With r2SCAN, we obtain for the magnesium orthosilicate(100) surface (space group Fd-3m) a specific surface energy of 1.61 J m⁻².
Calculations on Sr8Y3Cu8CrNb4O32 (space group P1) with r2SCAN+U (remark: the magnetic order is undecided) yield a net magnetization of 0.05 μ_B/atom.
Calculations on HfSnO4 (space group Cmmm) with r2SCAN+rVV10 yield a hole polaron level depth (ε_pol − E_VBM) of 1.35 eV and an energy gain upon hole self-trapping of 0.28 eV.
With r2SCAN+rVV10, we obtain for L12 MnNi3 a site magnetic moment (max.) of 3.51 μB, a magnetic polarization J of 1.46 T, a Fermi-level spin polarization magnitude of 29 % and a lowest energy among non-FM spin configurations, referenced to FM of 93 meV per magnetic atom. Measurements on MnNi3 (Pm-3m) find an ordered moment of 3.5 μB (for Mn, neutron diffraction) and a saturation magnetisation of 1 T (L1_2).